Computed values

Ca5LaN4 (C2/m) by r²SCAN -> calculated band gap 0.00 eV
ZrNbO4 (C2/m), (001) surface, 6.4 Å film by r²SCAN (remark: doubtful: a missing or small moment may come from starting with too little spin, or none) -> calculated band gap 0.00 eV
Sc2ZrAlC (P4/mmm) by r²SCAN -> calculated band gap 0.00 eV
CsPdBr3 (C2/m), (0 1 0) surface plane, 21.4 Å thin film by HSE12+SOC -> calculated band gap 3.17 eV
Ni2HfGe2 (P4/nmm), (1 0 0) surface plane, 3.8 Å thin film by HSE -> calculated band gap 0.00 eV
V4AuSiC2 (P-6m2), (11-20) surface plane, 4.4 Å thin film by r2SCAN+SOC -> calculated band gap 0.00 eV
WCr, (001) film, about 13 Å thick ({110} on the underlying cubic axes), with V for the outermost Cr by r²SCAN -> calculated band gap 0.00 eV
Fr2Zn2Te3 (C2/m), (0 1 0) surface plane, 8.9 Å thin film by HSE12s (remark: doubtful: the cells may differ in a second way, such as a distortion that only some of them made, so their differences needn't come from the stated change) -> calculated band gap 2.45 eV
Ag2AuVS4 (I-42m), (100) surface, 11.1 Å film by HSE -> calculated band gap 1.18 eV
MgPtAgGa (F-43m), (110) surface, 11.1 Å film by HSE -> calculated band gap 0.00 eV
CaCl2-type PtO2, (0 0 1) surface plane, 6.3 Å thin film by HSE (remark: doubtful) -> calculated band gap 0.45 eV [measured: PtO2 (P-3m1): band gap = 1.8 eV (nanostructure, quoted from Jin et al.)]
Pd5Ni (R32), (10-10) surface, 8.1 Å film by HSE -> calculated band gap 0.00 eV
Zr3MoRu2Si3 (Amm2) by rSCAN -> calculated band gap 0.00 eV
TaOsSb (F-43m) by HSEsol -> calculated band gap 1.20 eV
Hf4C2AsTe (P-6m2), (11-20) surface plane, 5.1 Å thin film by HSE12s -> calculated band gap 0.00 eV
ordered Ba0.125Ca0.875Pb2 (Pm) by HSE -> calculated band gap 0.00 eV